Computed values

AgIn$_2$AsTe$_2$ (I-4m2) by PBE0 → computed minimum direct band gap 1.08 eV, mass per unit volume 5.76 g cm⁻³, decomposition energy (negative if stable) 13 meV per atom
Sm$_2$Ge$_2$O$_7$ (C2/m) by HSE06 (remark: 4f levels left out) → computed minimum direct band gap 5.73 eV
TmAgS2 (I41md) by r2SCANh (remark: 4f levels left out) → computed minimum direct band gap 3.26 eV, computed band gap with SOC 1.93 eV
MgZnTeS (R3m) by HSE06 → computed minimum direct band gap 2.42 eV
Ag$_3$MgF$_6$ (P2$_1$/c) by HSE06 → computed minimum direct band gap 1.66 eV, computed band gap with SOC 1.56 eV
HfGeO4 (I41/amd) by HSE06 → computed minimum direct band gap 6.29 eV, computed band gap with SOC 6.29 eV, mass per unit volume 7.51 g cm⁻³, decomposition energy (negative if stable) 10 meV per atom
CuGaSeS (I212121) by HSE06 → computed minimum direct band gap 1.75 eV, computed band gap with SOC 1.73 eV, mass per unit volume 4.95 g cm⁻³, decomposition energy (negative if stable) 9 meV per atom; vs observed: CuGaSeS (I-42d): optical gap 1.92 eV (absorption), optical gap 1.92 eV (temperature not clearly stated, probably 77 K, absorption)
HgSnS (P2$_1$/m) by HSE06 → computed minimum direct band gap 1.20 eV, mass per unit volume 6.38 g cm⁻³, decomposition energy (negative if stable) 51 meV per atom
Zn4TeSe2S (I-42m) by HSE06 → computed minimum direct band gap 2.33 eV, mass per unit volume 5.09 g cm⁻³, decomposition energy (negative if stable) 22 meV per atom
BiZrO$_4$ (P-1) by HSE06 → computed minimum direct band gap 2.11 eV, computed band gap with SOC 2.11 eV
half-Heusler YPtSb by HSE06 → computed minimum direct band gap 0.87 eV, mass per unit volume 9.53 g cm⁻³, decomposition energy (negative if stable) -203 meV per atom; vs observed: band gap 0.16 eV (high-temperature resistivity)
Sr$_2$SnO$_4$ (Cmce) by r2SCAN → computed minimum direct band gap 3.76 eV; vs observed: optical gap 4.6 eV (roughly, at an unstated temperature, by optical absorption)